{"formula": "ordered Mg0.5Zn0.5Cl2", "sg": "C2/m, No. 12", "case": "two-dimensional (2D) nanosheet, 4L", "xc": "HSE06@PBE", "theoretical band gap [eV]": 5.91}
{"formula": "Mo2SSe2Te", "sg": "P3m1, No. 156", "case": "Sb substitutional on Mo (Sb(Mo)) (next to 3 S and 3 Te), dopant: Sb, 12.5%", "xc": "DFT (LDA)", "theoretical widest gap near the Fermi level [eV]": 0.235, "theoretical gap between filled and empty levels [eV]": 0.000}
{"formula": "CoRh(010)", "sg": "Amm2, No. 38", "case": "d_slab = 3.7 Å", "xc": "DFT-r2SCAN", "spin polarisation near the Fermi level [%]": -58.42, "largest spin moment on one atom [μB]": 2.171}
{"formula": "ordered PdGe0.5Si0.5(100)", "sg": "Pmn21, No. 31", "case": "d_slab = 7.0 Å", "xc": "DFT-PBEsol", "surface energy [J/m²]": 1.45}
{"formula": "CrB-type NiB", "case": "neutral Ni-site vacancy (V(Ni)), 24-atom host supercell, B-rich regime", "xc": "DFT (LDA)", "remark": "doubtful: it includes the strain energy of another functional's geometry", "defect formation energy [eV]": 1.45}
{"formula": "ordered K1.5Na0.5Te", "sg": "P-4m2, No. 115", "xc": "DFT-PBE", "remark": "doubtful", "hole mass (harmonic mean over directions) [m_e]": 2.385}
{"formula": "NbC", "sg": "P63/mmc", "experimental value": "NbC (fcc, Fm-3m): density 7.8 g/cm³ (pyrolytic deposit)", "xc": "DFT-PBEsol", "lattice constant a [Å]": 3.092, "lattice constant c [Å]": 5.300, "density [g/cm³]": 7.942, "mean distance to the nearest neighbour [Å]": 2.223, "mean distance from C to its 6 nearest neighbours [Å]": 2.223}
{"formula": "ordered W0.5Mo0.5Se2", "sg": "C2/m, No. 12", "experimental value": "W0.5Mo0.5Se2 (monolayer, P63/mmc): optical gap 1.65 eV (monolayer, 12 K, photoluminescence)", "xc": "rSCAN", "theoretical band gap [eV]": 1.01}
{"formula": "AgCo", "sg": "P4/mmm, No. 123", "xc": "DFT (LDA)", "density of states within about 0.4 eV of the Fermi level [states/eV per atom]": 1.288, "spin polarisation near the Fermi level [%]": -76.55, "largest spin moment on one atom [μB]": 1.669}
{"formula": "ordered Hf0.25Zr0.75S2", "sg": "P-3m1, No. 164", "case": "two-dimensional (2D) nanosheet, 2L", "xc": "HSE06@PBE", "electron affinity [eV]": 4.92}
{"formula": "AlSc3YN5", "sg": "Cm, No. 8", "xc": "DFT (LDA)", "remark": "doubtful: it includes the strain energy of another functional's geometry", "energy of formation [eV per atom]": -2.06}
{"formula": "ordered In0.5Al0.5P(010)", "sg": "Pmc21, No. 26", "case": "d_slab = 6.9 Å", "xc": "HSE06@PBE", "remark": "doubtful: the step to a band edge, which was taken from another method's bands, may not hold here", "ionization potential [eV]": 5.86}